DFT results

| Compound | Space group | System | Method | Result | experimental value |
|---|---|---|---|---|---|
| CdI2-type MgI2 | P-3m1 | - | r2SCAN+D4 | theoretical E_gap 4.17 eV | - |
| orthorhombic sodium zinc tin sulfide (Na2ZnSn2S6) | Fdd2, orthorhombic | - | DFT (PBE) | unit-cell parameter a 13.158 angstrom; lattice parameter b 24.021 angstrom; unit-cell edge length c 7.423 angstrom | a = 12.951, b = 23.58, c = 7.285 Å (293 K, diffraction, on the paper's own axes) |
| tetragonal uranium tetraboride | P4/mbm, tetragonal | - | HSE06 hybrid DFT | U spin moment 1.95 μ_B | - |
| Cr2GaC | P63/mmc | - | LAK | elastic stiffness constant C33 258 GPa; elastic stiffness constant C44 90.1 GPa; elastic stiffness constant C66 87.8 GPa | - |
| CuN3 | I41/a | - | HSE06 hybrid DFT | atomic volume 18.3 Å3/atom | - |
| tetragonal RhSn2 intermetallic | I4/mcm, tetragonal | - | HSE06 hybrid DFT | atomic volume 19.4 Å3/atom | volume = 19.37 Å³/atom (diffraction) |
| half-Heusler TiCoSb | F-43m | - | vdW-DF3-opt2 | theoretical direct gap Eg^dir 1.75 eV | - |
| rock-salt magnesium sulfide | Fm-3m, cubic | - | revPBE+D3 | static dielectric constant ε0 12.9 | static permittivity = 11 (rock salt) |
| orthorhombic potassium ferrite | Pbca, orthorhombic | - | vdW-DF3-opt2 | formation energy -1.68 eV per atom | formation enthalpy = -691 kJ/mol (298 K, thermochemical tables) |
| B11 TiAg | P4/nmm | - | r2SCAN-L | unit-cell parameter a 2.909 angstrom; unit-cell edge length c 8.216 angstrom | a = 4.11 Å (tP4) |
| orthorhombic Ca10Ge16B6O51 | Pba2, orthorhombic | - | revPBE | atomic volume 12.0 Å3/atom | - |
| hexagonal NbCo3 intermetallic | P63mc, hexagonal | - | revPBE | unit-cell parameter a 4.738 angstrom; unit-cell edge length c 15.573 angstrom | - |
| cubic cobalt diselenide | - | - | r2SCAN meta-GGA | unit-cell parameter a 5.886 angstrom | a = 5.859 Å |
| zinc-blende gallium arsenide | F-43m, cubic | - | HSE06 hybrid DFT | static dielectric constant ε0 12.9 | static permittivity = 13.1 (zincblende, 298 K) |
| rock-salt BaSe | Fm-3m | on the r2SCAN+rVV10 structure | r2SCAN meta-GGA | ε∞ 4.79 | electronic permittivity = 4.97 (rock-salt) |
| trigonal palladium thiophosphate | P-3m1, trigonal | - | OFR2 | atomic volume 23.1 Å3/atom | volume = 22.54 Å³/atom (diffraction) |